At the DFT (PBE) level, the indium gold antimonide InAu2Sb3 (P3m1, #156) shows a formation energy of 0.07 eV per atom.

According to DFT (r2SCAN), bcc Fe (Im-3m, #229) has a density of 7.783 g/cm³, a mean distance to the nearest neighbour of 2.492 Å, a lattice constant a of 2.878 Å and a mean distance from the Fe site to its 8 nearest neighbours of 2.492 Å. Experiment gives it a density of 7.874 g/cm³ (bcc, 293 K) and a = 2.866 Å (bcc, polycrystal, 298 K, high-purity vacuum-melted iron).

At the DFT (PBE) level, the titanium tungsten carbide TiWC2 (R-3m, #166) shows a density of states within about 0.2 eV of the Fermi level of 0.354 states/eV per atom.

At the SevenNet-l3i5 (machine-learned potential) level, the lutetium aluminum oxide LuAlO3 (I4/mcm, #140) shows a volume of 10.0 Å³ per atom.

At the DFT (PBE) level, the magnesium lanthanum titanium oxide MgLa2TiO6 (P2_1/c, #14) (under 3 GPa) shows a lattice constant a of 5.558 Å, a lattice constant b of 5.609 Å, a lattice constant c of 9.630 Å, a density of 6.034 g/cm³, a mean distance to the nearest neighbour of 2.065 Å and a shortest distance from O to its first shell of neighbours of 1.964 Å. Experimentally, MgLa2TiO6 (P21/c) has a = 5.564 Å (powder XRD, on the paper's own axes).

According to PBE+U, TaNb3V4O20 (Pm) has a volume of 17.3 Å³ per atom.

According to PET-OMat-S (machine-learned potential), the titanium niobium sulfide TiNbS4 (P2_1/c, #14) (remark: without LO-TO splitting) has a highest zone-center phonon frequency of 402 cm⁻¹.

According to DFT-LDA, BN (P-6m2, #187) has an elastic constant C33 of 36.34 GPa, an elastic constant C44 of 7.23 GPa and a Poisson's ratio (Hill average) of 0.224. In the lab, BN (F-43m) shows a Poisson's ratio of 0.12 (single crystal, dense-aggregate value from single-crystal elastic constants).

At the WC level, intermetallic Mn3AuZn4 (Cmmm, #65) shows a density of states within about 0.2 eV of the Fermi level of 0.619 states/eV per atom, a spin polarisation near the Fermi level of -48.55 % and a largest spin moment on one atom of 3.157 μB.

At the revPBE level, NiFeO3 (R32) shows a formation energy of -0.94 eV per atom.

At the DFT (PBE) level, ordered In0.75Ga0.25Bi (Cm, #8) (remark: doubtful) shows a density of states within about 0.2 eV of the Fermi level of 0.106 states/eV per atom.

At the mBJ level, ScInSi2O7 (C2, #5) (under 6 GPa) shows a hole mass (harmonic mean over directions) of 2.598 m_e.